When HfO2 [P42/nmc] is calculated with WC (remark: doubtful: it includes the strain energy of another functional's geometry), the formation energy is -3.60 eV per atom. In the lab, HfO2 (phase not stated) shows a formation enthalpy of -1140 kJ/mol (293 K).

When VSi2C2Sn [No. 156] is calculated with MACE-MPA-0 (machine-learned potential), the formation energy is 0.43 eV per atom.

When SnHgSe2 [P-4m2] is calculated with LDA, the formation energy is -0.07 eV per atom.

We ran revTPSS on Cd2SSe [P4/mmm] and found that its formation energy is -0.50 eV per atom.

When NaPdSi2 [No. 63] is calculated with r2SCAN (remark: doubtful: it includes the strain energy of another functional's geometry), the formation energy is -0.24 eV per atom.

When BaCaAs [No. 139] is calculated with SCAN (remark: doubtful: it includes the strain energy of another functional's geometry), the formation energy is -0.88 eV per atom.

When SnGe7 [I-42m] is calculated with r2SCAN (remark: doubtful: it includes the strain energy of another functional's geometry), the formation energy is 0.03 eV per atom.

We ran PBEsol on ordered Cd0.5Zn0.5Sn2O5 [No. 38] and found that its formation energy is -1.58 eV per atom.

We ran MACE-MPA-0 (machine-learned potential) on PbAl2ZrO6 [No. 155] and found that its formation energy is -2.67 eV per atom.

When Pd3Ni5Si8 [Cm] is calculated with PET-OMat-S (machine-learned potential), the formation energy is -0.46 eV per atom.

When HfCo2 [No. 227] is calculated with LDA (remark: doubtful), the formation energy is -0.50 eV per atom. Experiment gives it a formation enthalpy of -118.2 kJ/mol (298 K, direct synthesis calorimetry).

When BaMnZn2 [No. 123] (spin-polarized, FM) is calculated with LAK (remark: doubtful: it includes the strain energy of another functional's geometry), the formation energy is 0.03 eV per atom.

We ran PBEsol on Pb2HfSnO6 [No. 87] and found that its formation energy is -2.09 eV per atom.

When HgZn2Sn3P6 [No. 115] is calculated with PBE, the formation energy is -0.11 eV per atom.

We ran AM05 on KTlH4N2 [No. 6] (remark: doubtful: it includes the strain energy of another functional's geometry) and found that its formation energy is -0.14 eV per atom.

When Ba2ZrTe4 [No. 139] is calculated with RPBE, the formation energy is -1.39 eV per atom.

We ran PET-OMAD-S (machine-learned potential) on ordered In0.8Al0.2P0.2Sb0.8 [No. 99] and found that its formation energy is 0.10 eV per atom.

When Cs3NiFeO4 [Cmcm] is calculated with PBE+U, the formation energy is -1.42 eV per atom.

We ran PBE on TiSn3S3Se5 [Pm] (remark: doubtful: it includes the strain energy of another functional's geometry) and found that its formation energy is -0.51 eV per atom.

We ran PET-MAD-S 1.6+D3(BJ) (machine-learned potential) on ordered BiSbS1.5Te1.5 [No. 8] and found that its formation energy is -0.29 eV per atom.

When HfCrN2 [No. 25] is calculated with PBEsol, the formation energy is -1.08 eV per atom.

We ran PBEsol on MoSi2C3 [No. 186] and found that its formation energy is 0.10 eV per atom.

We ran PBE on Ba3ZrHf2O9 [P4/mmm] (remark: doubtful: it includes the strain energy of another functional's geometry) and found that its formation energy is -3.29 eV per atom.

We ran PET-MAD-S 1.6 (machine-learned potential) on ordered Cd0.5Hg0.5Se0.5Te0.5 [No. 156] and found that its formation energy is -0.42 eV per atom.